Calculations on marcasite-type nickel diantimonide with DFT (r2SCAN) yield a cell volume per atom of 21.1 Å³ per atom. As measured, it has a volume of 20.95 Å³/atom (diffraction).

Calculations on metaboric acid (HBO$_{2}$) (P2$_{1}$2$_{1}$2$_{1}$) with DFT-PBE yield a cell volume per atom of 7.4 Å³ per atom. Experimentally, HBO2 (P21/c) has a volume of 8.79 Å³/atom (183 K, diffraction).